Simulation summary

rock-salt ZrC in Fm-3m, no. 225, uniaxial [111] strain of +2%; GGA-PBEsol; cell volume per atom: 13 Å³/atom; vs measured: unstrained ZrC (Fm-3m): volume = 12.98 Å³/atom (298 K, diffraction)
LiNbPtCd in F-43m; PET-OMat-S (machine-learned potential); Voigt–Reuss–Hill shear modulus: 55.15 GPa; polycrystalline Young's modulus (Hill): 145.7 GPa; C11: 174.1 GPa; C12: 115.8 GPa; C44: 84.40 GPa; Hill-averaged Poisson ratio: 0.321